Calculated properties

Task: estimate the LDA result for the (010) surface of GeSiN2O in Cc (8.4 Å film).
Answer: electron affinity (EA) 4.50 eV

Task: estimate the PBE result for BeCdSn2P4 in I-4, No. 82.
Answer: conduction-band effective mass 0.10 m_0

Task: estimate the PBE0@PBE result for the (010) surface of Na2CdSnSe4 in C2/m (6.0 Å film).
Answer: calculated minimum direct band gap 2.321 eV

Task: estimate the PBEsol result for a neutral Cd vacancy in wurtzite CdSe in P63mc (36-atom cell).
Answer: mean outward displacement of first-shell atoms from the defect site -0.206 angstrom and max. displacement of host atoms 0.238 angstrom

Q: What does LDA give for an Al<sub>Fe</sub> center in FeBi<sub>2</sub>ScO<sub>6</sub> in R3 (1 out of 4) (remark: not the ground state)?
A: The total spin moment per cell is 15 μ_B and the max. atomic spin moment m<sub>s</sub> is 4.080 μ_B.

Q: What does WC give for a (11-20) slab of GeSnC<sub>2</sub> in R3m (6.8 Å thick film)?
A: The N(E) within ~0.2 eV of E<sub>F</sub> is 0.179 states/eV per atom.

Task: estimate the r²SCAN+rVV10 result for a (11-20) slab of Pb<sub>5</sub>SeTe<sub>4</sub> in R-3m (4.5 Å thick film) (remark: doubtful: it includes the strain energy of another functional's geometry).
Answer: surface formation energy 0.35 J/m²

Q: What does LAK give for a Ge<sub>i</sub><sup>×</sup> center in SnGe<sub>7</sub>SSe<sub>7</sub> in Pm (32-atom cell, μ<sub>i</sub> = μ<sub>i</sub>(pure element)) (remark: doubtful: it includes the strain energy of another functional's geometry)?
A: The energy of formation is 2.73 eV.

Q: What does RPBE give for WMoN<sub>2</sub> in P3m1?
A: The N(E) within ~0.4 eV of E<sub>F</sub> is 0.390 states/eV per atom.

Task: estimate the HSE06@PBE result for a (001) slab of diamond cubic silicon (slab thickness 21.7 Å, H-passivated).
Answer: calculated E<sub>g</sub> 1.39 eV
In the lab, bulk Si (diamond cubic, Fd-3m) shows a band gap of 1.12 eV (300 K, absorptance spectroscopy with Tauc analysis).

Q: What does PBE give for the (10-10) surface of PbS in P63mc (14.2 Å film)?
A: The electron affinity (EA) is 4.23 eV.
As measured, PbS (Fm-3m) has an electron affinity of 4.6 eV (300 K).

Task: estimate the r²SCAN result for a (010) slab of NbTaC<sub>2</sub> in C2/m (7.9 Å thick film) (remark: doubtful: it includes the strain energy of another functional's geometry).
Answer: surface formation energy 3.43 J/m²